{"compound": "LaNi", "space_group": "Cmcm", "method": "B3LYP", "cell volume per atom [Å³ per atom]": 24.1}
{"compound": "zinc-blende aluminum arsenide", "space_group": "F-43m, #216", "method": "HSEsol", "isotropic shear modulus [GPa]": 44.3, "Young's modulus (isotropic average) [GPa]": 112, "orientation-averaged Poisson's ratio": 0.262, "C11 [GPa]": 119, "C12 [GPa]": 58.2, "C13 [GPa]": 58.2, "lab value": "shear modulus = 42.4 GPa, Young's modulus = 116 GPa, Poisson's ratio = 0.27, C11 = 120.2 GPa, C12 = 57.2 GPa (zinc blende, 300 K)"}
{"compound": "chalcopyrite copper aluminum disulfide", "method": "vdW-DF2", "C33 [GPa]": 96.6, "C44 [GPa]": 45.6, "C66 [GPa]": 44.3}
{"compound": "trigonal Cs3Bi2I6Cl3", "space_group": "P-3m1, #164", "method": "MS2", "cell volume per atom [Å³ per atom]": 43.3}
{"compound": "spinel CuV2S4", "method": "RPBE", "enthalpy of formation [eV atom⁻¹]": -0.70}
{"compound": "IrS2", "space_group": "Pnma", "method": "HSEsol", "enthalpy of formation [eV atom⁻¹]": -0.63, "lab value": "formation enthalpy = -138 kJ/mol"}
{"compound": "c-silicon", "method": "HSE06+D3", "compression modulus [GPa]": 102, "lab value": "bulk modulus = 99 GPa (diamond)"}
{"compound": "CeRhAs", "space_group": "Pnma", "method": "PBE+D3", "cell volume per atom [Å³ per atom]": 19.0, "lab value": "volume = 19.92 Å³/atom (diffraction)"}
{"compound": "orthorhombic NaV2O5", "space_group": "Pmmn, #59", "system": "using the r2SCAN+U-optimized structure", "method": "r²SCAN+U with independent particles and HSE06's gap", "remark": "at long wavelengths", "index of refraction (n)": 2.48, "linear birefringence": 0.996}
{"compound": "zinc-blende aluminum phosphide", "method": "revPBE", "enthalpy of formation [eV atom⁻¹]": -0.63, "lab value": "formation enthalpy = -164.4 kJ/mol (zincblende, 298.15 K)"}
{"compound": "h-yttrium manganite", "space_group": "P6_3cm, #185", "method": "PBE0", "enthalpy of formation [eV atom⁻¹]": -2.89}
{"compound": "Ba3NiTa2O9", "space_group": "P-3m1", "method": "r²SCAN0", "cell volume per atom [Å³ per atom]": 13.4, "lab value": "volume = 13.53 Å³/atom (diffraction)"}
{"compound": "calcium metagermanate perovskite", "space_group": "Pnma, #62", "method": "r²SCAN", "compression modulus [GPa]": 199, "lab value": "bulk modulus = 198 GPa (perovskite)"}
{"compound": "Nd2Te3", "space_group": "Pnma", "method": "vdW-DF2", "cell volume per atom [Å³ per atom]": 36.2, "lab value": "volume = 31.72 Å³/atom (153 K, diffraction)"}
{"compound": "cubic indium oxide", "method": "HSEsol", "cell volume per atom [Å³ per atom]": 12.7, "lab value": "volume = 12.94 Å³/atom (diffraction)"}
{"compound": "scheelite calcium tungstate", "method": "r²SCAN", "remark": "of the electrons alone, at long wavelengths", "linear birefringence": 0.0113, "lab value": "size of the birefringence = 0.017 (scheelite, at 589 nm)"}